I [Fmmm], at 2 GPa by PBE+D3(BJ) -> ρ 5.798 g/cm3, mean NN distance 3.150 Å, average nearest-neighbor distance at the 3-coordinate I site 3.150 Å; vs observed: I2 (Cmce) at ambient pressure: density 4.94 g/cm³
lanthanum monochloride (LaCl) [R3̄m] by r2SCAN+D3(BJ) -> ρ 4.439 g/cm3, mean NN distance 2.910 Å, unit cell dimension a 4.039 Å, average nearest-neighbor distance at the 3-coordinate La site 2.910 Å; vs observed: a = 4.103, c = 27.596 Å (ZrBr type, single crystal, X-ray diffraction)
LiMg14Hf [Amm2] by DFT-PBEsol -> ρ 2.473 g/cm3, mean NN distance 3.084 Å, unit cell dimension a 10.08 Å, lattice constant b 6.394 Å, c lattice constant 10.95 Å, average nearest-neighbor distance at the 12-coordinate Hf site 3.124 Å
TiCo [Pm3̄m], under biaxial strain of +1.5% in the (001) plane by DFT-PBEsol -> ρ 6.927 g/cm3, mean NN distance 2.553 Å, shortest Co nearest-neighbour distance 2.553 Å, largest Co–ligand distance in the first coordination shell 2.553 Å, relative change in the (001) interplanar spacing -1.894 %
L12 La₃In by DFT-PBE -> ρ 6.740 g/cm3, mean NN distance 3.591 Å, unit cell dimension a 5.078 Å, average nearest-neighbor distance at the 12-coordinate La site 3.591 Å; vs observed: a = 5.085 Å (diffraction)
strontium tin oxide (SrSnO₃) [P3m1] by DFT-PBE -> ρ 5.930 g/cm3, mean NN distance 2.214 Å, unit cell dimension a 3.668 Å, c lattice constant 6.111 Å, average nearest-neighbor distance at the 7-coordinate Sn site 2.276 Å; vs observed: SrSnO3 (perovskite, Pnma): density 6.434 g/cm³ (from unit-cell volume)
alpha-AlF3 [R-3c] by DFT-r2SCAN -> ρ 3.260 g/cm3, mean NN distance 1.801 Å, unit cell dimension a 4.874 Å, c lattice constant 12.48 Å, average nearest-neighbor distance at the 6-coordinate Al site 1.801 Å; vs observed: density 3.07 g/cm³ (288 to 298 K), a = 4.925, c = 12.448 Å (diffraction)
AgIn5S8 [F-43m], -1% biaxial strain in the (001) plane by DFT-PBEsol -> ρ 4.967 g/cm3, mean NN distance 2.505 Å, shortest S nearest-neighbour distance 2.457 Å, largest S–ligand distance in the first coordination shell 2.702 Å, relative change in the (001) interplanar spacing 1.504 %; vs observed: unstrained Ag0.5In2.5S4 (alloy, spinel, Fd-3m): density 4.92 g/cm³ (X-ray density)
zincblende zinc monoxide by DFT-PBEsol -> ρ 5.704 g/cm3, mean NN distance 1.974 Å, unit cell dimension a 4.559 Å, average nearest-neighbor distance at the 4-coordinate Zn site 1.974 Å; vs observed: a = 4.47 Å (zinc-blende); ZnO (hexagonal, P63mc): density 5.66 g/cm³
TiSiO4 [P-421m] by DFT-PBE -> ρ 4.155 g/cm3, mean NN distance 1.816 Å, unit cell dimension a 4.416 Å, c lattice constant 5.735 Å, average nearest-neighbor distance at the 6-coordinate Ti site 1.961 Å
MoAg [Cmmm] by DFT-r2SCAN -> ρ 10.47 g/cm3, mean NN distance 2.642 Å, unit cell dimension a 3.452 Å, lattice constant b 4.000 Å, c lattice constant 4.681 Å, average nearest-neighbor distance at the 14-coordinate Mo site 2.959 Å
ordered Sn₁.₅Ge₀.₅C [P3m1] by DFT-PBEsol -> ρ 6.411 g/cm3, mean NN distance 2.325 Å, unit cell dimension a 3.551 Å, c lattice constant 21.48 Å, avg. 1NN shell distance (Sn site) 2.337 Å
Sc₂GaN₃ [C2/m] by DFT-PBEsol -> ρ 5.240 g/cm3, mean NN distance 2.173 Å, unit cell dimension a 13.66 Å, lattice constant b 3.121 Å, c lattice constant 6.169 Å, β angle of the conventional unit cell 103.5 deg
Ni₃Zn [Pm3̄m] by DFT-PBEsol -> ρ 9.172 g/cm3, mean NN distance 2.491 Å, unit cell dimension a 3.523 Å, average nearest-neighbor distance at the 12-coordinate Ni site 2.491 Å
ZnFeO₂ [P4/mmm] by DFT-PBE -> ρ 6.084 g/cm3, mean NN distance 2.027 Å, unit cell dimension a 3.814 Å, c lattice constant 2.875 Å, average nearest-neighbor distance at the 8-coordinate Zn site 2.388 Å
rocksalt hafnium(III) nitride by DFT-PBE -> ρ 13.58 g/cm3, mean NN distance 2.275 Å, unit cell dimension a 4.549 Å, average nearest-neighbor distance at the 6-coordinate Hf site 2.275 Å; vs observed: density 13.84 g/cm³ (fcc, theoretical density), a = 4.526 Å (cubic)
YSc₃InN₅ [Cmcm] by DFT-PBEsol -> ρ 5.576 g/cm3, mean NN distance 2.249 Å, unit cell dimension a 4.605 Å, lattice constant b 22.96 Å, c lattice constant 4.605 Å
BaSnTi₂O₆ [Pmm2] by DFT-PBEsol -> ρ 5.903 g/cm3, mean NN distance 2.002 Å, unit cell dimension a 3.909 Å, lattice constant b 5.639 Å, c lattice constant 5.714 Å, average nearest-neighbor distance at the 12-coordinate Sn site 2.825 Å
rutile TaO2 [P42/mnm] by DFT-r2SCAN (remark: doubtful) -> ρ 10.07 g/cm3, average nearest-neighbor distance at the 6-coordinate Ta site 2.052 Å; vs observed: density 10 g/cm³ (tetragonal, 298 K)
zinc monoselenide (ZnSe) [P4/nmm] by PBE+D3(BJ) -> ρ 5.604 g/cm3, mean NN distance 2.514 Å, unit cell dimension a 4.065 Å, c lattice constant 5.178 Å, minimum distance from Zn to any other atom 2.514 Å; vs observed: ZnSe (cubic, F-43m): density 5.26 g/cm³
Pb₃HfTi₂O₉ [Pmm2] by DFT-r2SCAN -> ρ 8.669 g/cm3, mean NN distance 2.030 Å, unit cell dimension a 3.988 Å, lattice constant b 11.84 Å, c lattice constant 4.217 Å, average nearest-neighbor distance at the 6-coordinate Hf site 2.073 Å
Ba₂TiSnO₆ [Fm3̄m] by DFT (LDA) -> ρ 6.842 g/cm3, mean NN distance 2.148 Å, unit cell dimension a 8.049 Å, average nearest-neighbor distance at the 12-coordinate Ba site 2.846 Å
BaPbTi₂O₆ [P4/mmm] by DFT-PBEsol -> ρ 7.207 g/cm3, mean NN distance 2.132 Å, unit cell dimension a 3.956 Å, c lattice constant 7.896 Å, average nearest-neighbor distance at the 12-coordinate Pb site 2.780 Å
rocksalt caesium chloride [Fm3̄m] by DFT-r2SCAN -> ρ 3.248 g/cm3, mean NN distance 3.504 Å, unit cell dimension a 7.009 Å, average nearest-neighbor distance at the 6-coordinate Cs site 3.504 Å; vs observed: density 3.23 g/cm³ (halite type, high-temperature phase), a = 7.02 Å (halite type, high-temperature phase)
NbWV₂Ge₈ [Pmmm] by DFT-PBEsol -> ρ 8.918 g/cm3, mean NN distance 2.658 Å, unit cell dimension a 3.290 Å, lattice constant b 6.586 Å, c lattice constant 8.247 Å, average nearest-neighbor distance at the 10-coordinate V site 2.680 Å
cadmium(II) telluride (CdTe) [P6₃/mmc] by DFT-PBE -> ρ 6.834 g/cm3, mean NN distance 3.078 Å, unit cell dimension a 4.339 Å, c lattice constant 7.155 Å, average nearest-neighbor distance at the 8-coordinate Cd site 3.203 Å; vs observed: CdTe (F-43m): density 5.849 g/cm³
NbMoIr₃Co₃ [Pm] by DFT-PBE -> ρ 14.53 g/cm3, mean NN distance 2.601 Å, unit cell dimension a 5.370 Å, lattice constant b 4.289 Å, c lattice constant 5.385 Å, β angle of the conventional unit cell 119.7 deg
In₂GaP₃ [I4̄m2] by DFT-PBEsol -> ρ 4.612 g/cm3, mean NN distance 2.460 Å, unit cell dimension a 4.044 Å, c lattice constant 17.27 Å, average nearest-neighbor distance at the 4-coordinate P site 2.484 Å
Ba2SrHf3O9 [P4/mmm] by DFT-PBEsol -> ρ 8.156 g/cm3, mean NN distance 2.231 Å, unit cell dimension a 4.135 Å, c lattice constant 12.40 Å, average nearest-neighbor distance at the 6-coordinate Hf site 2.068 Å
Heusler Co₂MnSi [Fm3̄m] by DFT (LDA) -> ρ 7.964 g/cm3, mean NN distance 2.387 Å, unit cell dimension a 5.513 Å, average nearest-neighbor distance at the 8-coordinate Mn site 2.387 Å; vs observed: a = 5.654 Å
AuGaSeTe [P4/mmm] by DFT-PBE -> ρ 8.537 g/cm3, mean NN distance 2.829 Å, unit cell dimension a 4.034 Å, c lattice constant 5.657 Å, average nearest-neighbor distance at the 6-coordinate Au site 2.844 Å
Pb₂MgSeTe₂ [P3̄m1] by DFT-PBE -> ρ 6.976 g/cm3, mean NN distance 3.061 Å, unit cell dimension a 4.420 Å, c lattice constant 10.88 Å, average nearest-neighbor distance at the 6-coordinate Mg site 3.021 Å